Calculated properties

V$_{4}$W in R-3m / PET-OMat-S (machine-learned potential) / min. optical phonon freq. at Γ (imag. as negative) 164.5 1/cm
MgTa2O6 in P42/mnm, +3% biaxial strain in the (001) plane, other dimensions held / r²SCAN / min. optical phonon freq. at Γ (imag. as negative) -41.10 1/cm / mean clamped-ion dielectric constant 4.659 / n$_{∞}$ (orientational average) 2.158 / refractive index difference n$_{e}$ − n$_{o}$ 0.086 [measured: unstrained MgTa2O6 (P42/mnm): refractive index = 2.07 (in the basal plane, direct focusing in a polarizing microscope)]
YAuSTe in R-3m, in the LaAuSTe lattice / r²SCAN+D3(BJ) / min. optical phonon freq. at Γ (imag. as negative) 18.96 1/cm
TaRhPtCu in F-43m / HSE / min. optical phonon freq. at Γ (imag. as negative) 134.6 1/cm
PtSi$_{4}$C$_{4}$Sn in P3m1, +1.5% isotropic strain within the (11-20) plane / r²SCAN / min. optical phonon freq. at Γ (imag. as negative) 55.07 1/cm
RuAl$_{7}$ in P4/mmm / HSE / min. optical phonon freq. at Γ (imag. as negative) 84.61 1/cm
silver(II) fluoride in P2$_{1}$/c, +0.5% isotropic strain within the (001) plane / HSE / min. optical phonon freq. at Γ (imag. as negative) -388.1 1/cm
ordered In$_{0.4}$Ga$_{0.6}$As in Imm2 / GFN1-xTB (tight binding) / min. optical phonon freq. at Γ (imag. as negative) 19.64 1/cm
AgI in Cmme / HSE06+D3(BJ) / min. optical phonon freq. at Γ (imag. as negative) -37.04 1/cm
Al$_{6}$P$_{5}$As in P-4m2, +1.6% uniaxial strain parallel to [001] / GGA-PBEsol / min. optical phonon freq. at Γ (imag. as negative) 75.86 1/cm / direction-averaged lattice contribution to the thermal conductivity at 300 K 42.12 W/m·K / lattice thermal conductivity perpendicular to the c axis at 300 K 48.00 W/m·K / κ$_{ph}$ ∥ c at 300 K 30.36 W/m·K / isotopically pure lattice thermal conductivity κ$_{pure}$ at 300 K, averaged over x, y and z 42.12 W/m·K
Cu$_{2}$InGaTe$_{4}$ in I-4, (110) biaxial strain, ε$_{∥}$ = +2.25%, ε$_{⊥}$ = 0 / GGA-PBEsol / min. optical phonon freq. at Γ (imag. as negative) 55.02 1/cm
MgBeZn2O4 in P3m1 / r²SCAN / min. optical phonon freq. at Γ (imag. as negative) 71.85 1/cm / mean clamped-ion dielectric constant 3.482 / n$_{∞}$ (orientational average) 1.866 / refractive index difference n$_{e}$ − n$_{o}$ 0.008
AlGa3P2Sb2 in C2 / r²SCAN / min. optical phonon freq. at Γ (imag. as negative) 77.54 1/cm / mean clamped-ion dielectric constant 11.35 / n$_{∞}$ (orientational average) 3.369
ordered Sn$_{0.3}$Si$_{0.7}$ in R3m, in the Ge$_{3}$Si$_{7}$ lattice / MACE-MPA-0 (machine-learned potential) / min. optical phonon freq. at Γ (imag. as negative) 25.50 1/cm
In$_{2}$GeS in R-3m / HSE / min. optical phonon freq. at Γ (imag. as negative) 76.26 1/cm
SrCa3Sn2O8 in Pm / rigid-ion Morse (force field) / min. optical phonon freq. at Γ (imag. as negative) 91.23 1/cm
Hg2Br3I in Cm / r²SCAN+D3(BJ) / min. optical phonon freq. at Γ (imag. as negative) 13.84 1/cm
CdHg$_{2}$BeTe$_{4}$ in I-4 / GGA-PBEsol / min. optical phonon freq. at Γ (imag. as negative) 27.20 1/cm
ordered WS$_{0.75}$Se$_{1.25}$ in P3m1 / PET-OMAD-S+D3(BJ) (machine-learned potential) / min. optical phonon freq. at Γ (imag. as negative) 21.44 1/cm
ordered Sc$_{0.2}$In$_{0.8}$N in I-4m2 / PET-MAD-S 1.6 (machine-learned potential) / min. optical phonon freq. at Γ (imag. as negative) 78.95 1/cm
MgZr2Zn in P4mm / MACE-MPA-0 (machine-learned potential) / min. optical phonon freq. at Γ (imag. as negative) 95.11 1/cm
Sr2Ru4Ge2AsP in Amm2, +1% biaxial strain in the (100) plane / r²SCAN / min. optical phonon freq. at Γ (imag. as negative) 104.5 1/cm
Au$_{3}$Zn in P4/mmm / GGA-PBEsol / min. optical phonon freq. at Γ (imag. as negative) 59.27 1/cm / ab-plane electron-phonon resistivity at 300 K 5.440 micro-ohm cm / e-ph resistivity at 300 K (I ∥ c) 6.107 micro-ohm cm / λ$_{e}$-ph 0.335 / mean free path of electrons at 300 K 16.32 nm
LiMoCl$_{6}$ in R-3 / GGA-PBEsol / min. optical phonon freq. at Γ (imag. as negative) 76.36 1/cm
Ti2Hf3CN4 in P-6m2 / r²SCAN / min. optical phonon freq. at Γ (imag. as negative) 40.19 1/cm
LaAu$_{4}$Sb in F-43m / GGA-PBEsol / min. optical phonon freq. at Γ (imag. as negative) 38.18 1/cm
GaAl$_{2}$N$_{3}$ in Imm2, -1% isotropic strain within the (001) plane / r²SCAN / min. optical phonon freq. at Γ (imag. as negative) 220.4 1/cm / direction-averaged lattice contribution to the thermal conductivity at 300 K 123.5 W/m·K / isotopically pure lattice thermal conductivity κ$_{pure}$ at 300 K, averaged over x, y and z 130.0 W/m·K
Ca$_{10}$CuAg in I4/mmm, +1.2% isotropic strain within the (110) plane / PET-OMat-S (machine-learned potential) / min. optical phonon freq. at Γ (imag. as negative) 45.52 1/cm
NbVAu$_{2}$ in P4/mmm / HSE03 / min. optical phonon freq. at Γ (imag. as negative) 72.43 1/cm
LaCoNiAs$_{2}$ in I-4m2, -1% uniaxial strain parallel to [001] / HSE (remark: doubtful) / min. optical phonon freq. at Γ (imag. as negative) 92.89 1/cm
CsRb$_{2}$ReO$_{4}$ in I-4 / GGA-PBEsol / min. optical phonon freq. at Γ (imag. as negative) 50.46 1/cm
NbMo in Fd-3m / HSE / min. optical phonon freq. at Γ (imag. as negative) 214.5 1/cm